Simulation summary

Task: estimate the r2SCAN meta-GGA result for CaCdTi4O8 (Amm2).
Answer: energy of formation -2.9 eV/atom

Q: What does HSE06 hybrid DFT give for LuInPbCl₆ (P312)?
A: The energy of formation is -1.7 eV/atom.

Q: What does r2SCAN meta-GGA give for Hg₂ZnS₃ (P-3m1)?
A: The energy of formation is -0.2 eV/atom.

Task: estimate the vdW-DF-cx result for Ca₂W₂N₅ (C2/m) (remark: doubtful: it includes the strain energy of another functional's geometry).
Answer: energy of formation -1.1 eV/atom

Task: estimate the DFT (PBEsol) result for Pb₂CdS₃ (I4/mmm).
Answer: energy of formation -0.5 eV/atom

Task: estimate the r2SCAN meta-GGA result for CdZn₄O₅ (I4/mmm).
Answer: energy of formation -1.4 eV/atom

Q: What does DFT (PBEsol) give for tetragonal perovskite KNbO₃?
A: The energy of formation is -2.6 eV/atom.
In experiments on KNbO3 (orthorhombic perovskite, Amm2), the formation enthalpy is -2.769 eV/atom (powder, 298 K, oxide melt solution calorimetry with thermochemical cycle).

Task: estimate the r2SCAN meta-GGA result for Ti₃Pt₃GeSi₂ (Imm2).
Answer: energy of formation -1.0 eV/atom

Task: estimate the HSE06 hybrid DFT result for Ag8Cu (P-3m1) (remark: doubtful: it includes the strain energy of another functional's geometry).
Answer: energy of formation 0.0 eV/atom

Q: What does r2SCAN meta-GGA give for Ni₄B (R-3m)?
A: The energy of formation is 0.0 eV/atom.

Task: estimate the r2SCAN meta-GGA result for Ba₂Ag₄Sn₃As (P-4m2).
Answer: energy of formation -0.4 eV/atom

Q: What does DFT (PBEsol) give for IrCo₅Al₆ (Cmmm)?
A: The energy of formation is -0.7 eV/atom.

Q: What does rVV10 give for Hf2WCr2Mo (C2/m) (remark: doubtful: it includes the strain energy of another functional's geometry)?
A: The energy of formation is -0.1 eV/atom.

Task: estimate the HSE06 hybrid DFT result for Fe2NiSn (P4/mmm).
Answer: energy of formation -0.1 eV/atom

Q: What does DFT-LDA give for GeSi₅ (C222) (remark: doubtful: it includes the strain energy of another functional's geometry)?
A: The energy of formation is 0.0 eV/atom.

Q: What does DFT (PBEsol) give for Ti₅Co (P4/mmm)?
A: The energy of formation is -0.1 eV/atom.